Calculated properties

Fe3Ga2Al in Imma by r²SCAN → formation energy -0.11 eV atom⁻¹
ScSiSe in P4/nmm by r2SCAN+rVV10 → formation energy -1.16 eV atom⁻¹
LuZrN2 in Pmma by r²SCAN → formation energy -2.01 eV atom⁻¹
Sc2WO6 in P321 by r²SCAN → formation energy -3.22 eV atom⁻¹
Ti4Ge2C3 in P-3m1 by r²SCAN → formation energy -0.73 eV atom⁻¹
TaC in P6_3/mmc by r²SCAN → formation energy -0.63 eV atom⁻¹ [measured: TaC (phase not stated): formation enthalpy = -144.1 kJ/mol (single crystal, 298.15 K, extrapolated to x = 1 from TaC_x data, oxygen bomb calorimetry)]
CaLa2O2 in I4/mmm by r²SCAN → formation energy -2.43 eV atom⁻¹
Hf5Ti2N8 in C2/m by r²SCAN → formation energy -1.92 eV atom⁻¹
ordered CuAlTe0.5S1.5 in C2 by r²SCAN → formation energy -0.80 eV atom⁻¹
Nb3C2 in Fddd by r²SCAN → formation energy -0.63 eV atom⁻¹
Hf2Pt2N in P-3m1 by r²SCAN → formation energy -1.14 eV atom⁻¹
Ru3Be in R-3m by r²SCAN → formation energy 0.05 eV atom⁻¹
Mn3PtB4 in Pmmm by r²SCAN → formation energy -0.41 eV atom⁻¹
Ca3(PO4)2 in P2_1/c by r²SCAN → formation energy -3.11 eV atom⁻¹ [measured: formation enthalpy = -4126 kJ/mol (α, 298 K)]
WO3 in P-42_1m by r²SCAN → formation energy -2.30 eV atom⁻¹ [measured: WO3 (P21/c): formation enthalpy = -842.9 kJ/mol]
In2ThBr6 in C2/c by r2SCAN+rVV10 → formation energy -1.44 eV atom⁻¹